Calculated properties

HSE06 predicts that the (100) Cu₄MnS₅ surface (space group I4̄, #82) (thickness t = 4.0 Å) has a magnetic moment of 0.25 μ_B/atom.

r²SCAN predicts that Co₃Ni₂Pt₃ (space group Immm, #71) has a magnetic moment of 1.08 μ_B/atom.

r²SCAN predicts that the (110) AlCr₂Fe surface (space group F4̄3m, #216) (thickness t = 4.0 Å) (remark: doubtful) has a magnetic moment of 0.71 μ_B/atom.

MS-B86bl predicts that the (001) CaF₆Mn surface (space group Fm3̄m, #225) (thickness t = 12.1 Å) has a magnetic moment of 0.38 μ_B/atom.

HSE06 gives the (100) PbFCl-type ClGdO surface (thickness t = 7.8 Å) a magnetic moment of 2.33 μ_B/atom.

HSEsol predicts that a (101) slab of B₂Co₂Gd (≈10 Å thick, Co → Ir substitution at the outermost Co sites) has a magnetic moment of 1.43 μ_B/atom.

GGA-PBEsol predicts that BaNiP₂V (space group I4̄m2, #119) has a magnetic moment of 0.19 μ_B/atom.

r²SCAN predicts that the (110) Fe₅ScTa₄ surface (space group P4/mmm, #123) (thickness t = 6.4 Å) has a magnetic moment of 0.50 μ_B/atom.

BLYP predicts that the (001) B27 BFe surface (thickness t = 7.9 Å) has a magnetic moment of 0.81 μ_B/atom.

GGA-PBEsol predicts that MoO₈Zr₃ (space group C222, #21) has a magnetic moment of 0.17 μ_B/atom.

r²SCAN gives Ca5Ir3S4O8 (space group Amm2) a magnetic moment of 0.13 μ_B/atom.

optB88-vdW gives Mn2ZrWO8 (space group Cmmm) (remark: not the ground state) a magnetic moment of 0.67 μ_B/atom.

optB88-vdW predicts that FeIr2Rh (space group I-4m2) has a magnetic moment of 0.75 μ_B/atom.

TASK predicts that a free-standing 2D crystal of P₂S₆V (space group R3, #146) (1-layer) has a magnetic moment of 0.11 μ_B/atom.

GGA-PBEsol gives CuGdO₄Y (space group Cmcm, #63) a magnetic moment of 1.00 μ_B/atom.

r²SCAN gives the (001) surface of GdCrO3 (space group Pnma) (10.5 Å film) (remark: not the ground state) a magnetic moment of 2.00 μ_B/atom.

GGA-PBEsol gives Ca₂CrO₆Sb (space group P2₁/c, #14) a magnetic moment of 0.30 μ_B/atom. When it is measured, the saturation moment per atom is 0.236 μB (powder, 5 K, magnetometry).

GGA-PBEsol gives the (001) surface of Fe6PtNi2 (space group C2/m) (10.5 Å film) a magnetic moment of 1.96 μ_B/atom.

r2SCAN+rVV10 gives the (112̄0) Co₃Ni surface (space group R3̄m, #166) (thickness t = 7.3 Å) a magnetic moment of 1.58 μ_B/atom.

HSE06 predicts that O₆Ti₂V (space group Pnnm, #58) has a magnetic moment of 0.11 μ_B/atom.

HSE06 gives FeGe₄Ni (space group Cmmm, #65) a magnetic moment of 0.18 μ_B/atom.

GGA-PBEsol predicts that the (100) Ge₂Rh₂Tb surface (space group I4/mmm, #139) (thickness t = 8.2 Å) has a magnetic moment of 1.16 μ_B/atom.

PBEsol+SOC gives MnTe₈Ti (space group P422, #89) a magnetic moment of 0.20 μ_B/atom.

r²SCAN gives the (100) N₂SbU₂ surface (space group I4/mmm, #139) (thickness t = 5.7 Å) a magnetic moment of 0.77 μ_B/atom.